Calculated properties

[BEEF-vdW] AgCuAl2 [#119] (remark: doubtful): out-of-plane (c-axis) ρλ product = 9.077 10⁻¹⁶ Ω m²
[DFT (r2SCAN)] KBa2InBr6 [#146]: minimum optical phonon frequency ω_min at the Γ point (imaginary modes negative) = 34.96 1/cm, mean high-frequency relative permittivity = 2.926, isotropically averaged refractive index n(λ → ∞) = 1.710, n_e − n_o = -0.027
[DFT (r2SCAN)] cubic Hf3N4, uniaxial strain ∥ [110]: +3%, transverse dimensions constant: minimum optical phonon frequency ω_min at the Γ point (imaginary modes negative) = 81.75 1/cm, mean high-frequency relative permittivity = 9.942, isotropically averaged refractive index n(λ → ∞) = 3.153
[vdW-DF-C09] SrK2O2 [C2/m] (remark: doubtful: it relaxed to a cell whose proportions differ from the given one's by over 8%): calculated bandgap energy = 1.2 eV
[hybrid DFT (HSE06)] WC-type ZrS [#187], -2% biaxial strain parallel to (10-10): volume = 17 Å³/atom; vs experimental value: unstrained ZrS (P4/nmm): volume 19.88 Å³/atom (diffraction)
[DFT (LDA)] ScAgSSe [#8]: electron effective mass m* = 0.47 m0
[r2SCAN+SOC] TiNbVBi [#139], +0.5% biaxial strain parallel to (100): density of states N(E) averaged over approximately E_F ± 0.2 eV = 0.714 states/eV per atom
[DFT-PBEsol] Pb6MgSe7 [#139], in the Pb6CdSe7 lattice (remark: without LO-TO splitting): highest Γ-point phonon frequency = 245 1/cm
[DFT-PBEsol] HfNb2Mo3 [Cmmm]: Debye temperature (elastic) = 300.7 K
[GAM] La3SbBiAs [#15], at 2 gigapascals: volume = 34 Å³/atom
[DFT-PBEsol] RbSi [#189]: volume = 44 Å³/atom; vs experimental value: RbSi (P-43n): volume 34.66 Å³/atom (293 K, diffraction)
[r2SCAN+SOC] Zr2PtAl3 [#65]: density of states N(E) averaged over approximately E_F ± 0.2 eV = 0.546 states/eV per atom
[DFT (r2SCAN)] MnIr5 [#65] (remark: without LO-TO splitting): highest Γ-point phonon frequency = 235 1/cm
[DFT-PBEsol] SrSnF6 [#225]: enthalpy of formation = -3.1 eV/atom
[GFN1-xTB (tight binding)] Cu2CaCl4 [#111]: volume = 24 Å³/atom
[PET-MAD-S 1.6 (machine-learned potential)] NbW2RuN4 [#156] (remark: without LO-TO splitting): highest Γ-point phonon frequency = 624 1/cm